OFR2 run on Hf2CrMn3 (space group R-3m, no. 166), +2.4% (10-10) biaxial strain (remark: doubtful) finished: net moment = 0.41 μB per atom
r2SCAN run on FeRh4AuGa2 (space group P4/mmm, no. 123), fixed FeRh4CuGa2 cell finished: net moment = 0.62 μB per atom
r2SCAN+D3(BJ) run on BaSrTiRuO6 (space group F-43m, no. 216), uniaxially strained by +4.5% along [111], zero transverse strain finished: net moment = 0.20 μB per atom
LDA run on CoPd3 (space group I4/mmm, no. 139) finished: net moment = 0.72 μB per atom [measured: CoPd3 (alloy, Fm-3m): saturation moment per atom = 0.85 μB (magnetic induction)]
SOGGA run on PtCo5Al6 (space group Cmmm), at 4 GPa finished: net moment = 0.11 μB per atom
PBEsol run on ScVTa2O8 (space group P2) finished: net moment = 0.17 μB per atom
PBEsol run on TiOF (space group P41212), on the lattice of VOF finished: net moment = 0.33 μB per atom
PBEsol run on ScTi4Al5 (space group P4/mmm, no. 123) finished: net moment = 0.03 μB per atom
r2SCANh run on MnAlBSnO6 (space group R3, no. 146), fixed HgAlBSnO6 cell finished: net moment = 0.50 μB per atom
r2SCAN run on Co3CuO (space group Pm-3m) finished: net moment = 0.86 μB per atom
r2SCAN run on Ta3NbFe4Co4Ga4 (space group P-43m, no. 215), +3% (111) biaxial strain finished: net moment = 0.26 μB per atom
LDA run on Pb2MnGa2O6 (space group R-3m), at 5 GPa finished: net moment = 0.40 μB per atom
OFR2 run on RbCrSe2 (space group R-3m), on the lattice of CsCrSe2 finished: net moment = 0.75 μB per atom
PBEsol run on CrPd2PtNi4 (space group P4/mmm, no. 123) (remark: not the ground state) finished: net moment = 0.13 μB per atom
r2SCAN run on RaSrCaFeO6 (space group F-43m) finished: net moment = 0.40 μB per atom
HSE06 run on MnFe3 (space group Pmma, no. 51), uniaxial [100] strain of +3% finished: net moment = 2.94 μB per atom